Within PET-OMAD-S (machine-learned potential), Sc6Se2TeS3 (C2) is found to have a volume per atom of 19.1 Å^3/atom. Within PBEsol, Sc3RuGa2Al2Zn (Amm2) is found to have a volume per atom of 17.1 Å^3/atom. ordered Cd0.8Hg0.2Te (Cm) was studied in HSE06, where its volume per atom equals 35.3 Å^3/atom. MgHg4SeTe4 (Imm2) was studied in PBEsol, where its volume per atom equals 32.9 Å^3/atom. MgY2Sc (P4/mmm) was studied in PET-MAD-S 1.6 (machine-learned potential), where its volume per atom equals 28.6 Å^3/atom. Within PBEsol, Ca3Mg3In2Ga (P-62m) is found to have a volume per atom of 25.6 Å^3/atom. Within EAM (force field), Fe2PdNi2 (P4/mbm) is found to have a volume per atom of 12.3 Å^3/atom. Within PET-OMat-S (machine-learned potential), Cd6MgZnS8 (Pm) is found to have a volume per atom of 25.0 Å^3/atom. Within PBEsol, Ru3B (Cmcm) is found to have a volume per atom of 11.5 Å^3/atom. Within r2SCAN, YbNi2AsP (Fmm2) is found to have a volume per atom of 14.8 Å^3/atom. Within PBEsol, ZrMnIrGe (F-43m) is found to have a volume per atom of 14.6 Å^3/atom. Within HSE06+D3, TiSn4Se10 (C2/m) is found to have a volume per atom of 25.9 Å^3/atom. CsHfTe2 (R3m) was studied in BEEF-vdW, where its volume per atom equals 35.3 Å^3/atom. SrCaAuAg (F-43m) was studied in r2SCAN, where its volume per atom equals 26.3 Å^3/atom. Pb6S5Se (C2/m) was studied in PET-OMAD-S (machine-learned potential), where its volume per atom equals 26.2 Å^3/atom. Li3TbBi2 (P-3m1) was studied in r2SCAN, where its volume per atom equals 22.9 Å^3/atom. In the lab, Li3TbBi2 (P-3m1) shows a volume of 22.48 Å³/atom (200 K, diffraction). Nb4Rh (R-3m) was studied in r2SCAN, where its volume per atom equals 17.0 Å^3/atom. Within r2SCAN, Na3HF2 (P-3m1) is found to have a volume per atom of 12.6 Å^3/atom. CaPtGa2 (Cmcm) was studied in r2SCAN, where its volume per atom equals 19.1 Å^3/atom. Within r2SCAN, BaZn3Ga (I4mm) is found to have a volume per atom of 21.9 Å^3/atom. Within rev-vdW-DF2, ZrTaNb4W2S16 (Amm2) is found to have a volume per atom of 19.4 Å^3/atom. Within r2SCAN0, Li2CdSiTe4 (I-42m) is found to have a volume per atom of 30.2 Å^3/atom. TaAu2 (Cmmm) was studied in r2SCAN, where its volume per atom equals 17.1 Å^3/atom. Cu4Cd2Si2Te7Se (P1) was studied in r2SCAN, where its volume per atom equals 27.6 Å^3/atom.